Computed values

LDA gives PtPdNi2Si4 (space group Pm, monoclinic) (+1% (010) biaxial strain) a maximum distance from Pd to its first-shell neighbors of 2.847 Å and a relative change in the (010) interplanar spacing of -1.283 %.
PET-OMAD-S (machine-learned potential) gives GeSb2SeTe3 (space group Imm2, orthorhombic) a formation energy from the elements of -0.05 eV atom⁻¹.
r²SCAN+D3(BJ) predicts that a 2D sheet of As2Sb2STe5 (remark: doubtful: it includes the strain energy of another functional's geometry) has a formation energy from the elements of 0.02 eV atom⁻¹.
PBEsol gives NbWTe4 (space group P-6m2) (-1% biaxial strain in the (0001) plane) an electronic density of states near the Fermi level (within about 0.2 eV) of 0.629 states/eV per atom.
GFN1-xTB (tight binding) predicts that tungstenite (tungsten disulfide) (space group P6_3/mmc, hexagonal) (remark: doubtful: it relaxed to a cell whose proportions differ from the given one's by over 8%) has a bulk modulus B_0 of 63 GPa. Experimentally, WS2 (P63/mmc) has a bulk modulus of 61 GPa.
RPBE gives CsAu4Se3 (space group P4/mmm, tetragonal) (remark: doubtful: it includes the strain energy of another functional's geometry) a formation energy from the elements of 0.03 eV atom⁻¹.
r2SCAN gives LiFe6Ga4 (space group R-3m, rhombohedral) a computed energy band gap of 0.00 eV.
PET-OMat-S (machine-learned potential) gives PdNi3Si4 (space group Pm, monoclinic) (+3% (001) biaxial strain) a total energy per atom referenced to zero strain of 15.03 meV per atom and a direction-averaged in-plane stress σ_ip (positive for tension) of 5.915 GPa.
PBEsol+D3(BJ) predicts that a 2D sheet of ordered InSe0.5S0.5 (remark: doubtful) has an ionization energy of 5.94 eV.
PBE predicts that MgCuNCl (space group I-4m2) has an electronic density of states near the Fermi level (within about 0.2 eV) of 0.757 states/eV per atom.
rev-vdW-DF2 predicts that ordered SnSe0.5Te0.5 (space group Pmn2_1, orthorhombic) (remark: doubtful: the gap is so narrow that the bands may be inverted) has a directional harmonic mean hole mass ⟨1/m_h*⟩⁻¹ of 0.201 m_0.
PBEsol gives Ba2CuWO6 (space group I4/mmm) a spin polarisation near the Fermi level of -64.06 %.
PBE+U gives Li4Ti5Fe3O16 (space group Cm) a lattice constant a of 10.36 Å, a b of 5.937 Å, a unit-cell parameter c of 9.616 Å and a lattice angle β of the conventional cell of 90.20 deg.
HSE06@PBE gives ordered Sn0.75Ge0.25Se (space group Pm, monoclinic) (-0.5% (001) biaxial strain) a computed energy band gap of 0.83 eV.
r²SCAN+D4 gives Ga8P3NAs4 (space group R3m, rhombohedral) (-0.75% (0001) biaxial strain) an average volume per atom of 19.7 Å³/atom.
PBEsol predicts that strontium yttrium tantalate (Sr2YTaO6) (space group Amm2, orthorhombic) has a formation energy from the elements of -3.13 eV atom⁻¹.
PBE gives Au (space group Fm-3m) an elastic stiffness constant C44 of 26.23 GPa, a Voigt-Reuss-Hill Poisson ratio ν_VRH of 0.438, an aggregate compressional wave velocity V_P of 3.007 km/s, a S-wave velocity of the polycrystalline material of 1.002 km/s and a Debye temperature derived from elastic moduli of 129.7 K. As measured, it has a C44 of 42 GPa (fcc), a Poisson's ratio of 0.44 (polycrystal, 295 K), a longitudinal speed of sound of 3.24 km/s (polycrystal, 295 K), a transverse speed of sound of 1.225 km/s (cubic, 0 K) and a Debye temperature of 165 K (fcc).
HSE06@PBE gives InGa3Te4 (space group P3m1) a computed energy band gap of 0.65 eV.
LDA predicts that silica (SiO2) (space group I-4, tetragonal) (remark: doubtful) has an average volume per atom of 14.2 Å³/atom. Measurements on SiO2 (P3221) find a volume of 12.57 Å³/atom (diffraction).
GW (G0W0 from PBEsol) gives aluminum niobate (AlNbO4) (space group Cmmm, orthorhombic) a computed E_g^dir of 2.994 eV.
r2SCAN gives AuIn4 (space group Ccce, orthorhombic) (-1% (010) biaxial strain) an average volume per atom of 24.8 Å³/atom.
RPBE predicts that a 2D sheet of PtZrTiS6 (strained +0.75% along both in-plane axes) has a computed E_g^dir of 1.222 eV.
LDA predicts that B2 AuZn (space group Pm-3m) (-3.6% biaxial strain in the (001) plane) (remark: without LO-TO splitting) has a top zone-centre optical mode of 163 1/cm.
LDA predicts that NbNiAl2 (space group I-4m2, tetragonal) has an average volume per atom of 14.1 Å³/atom.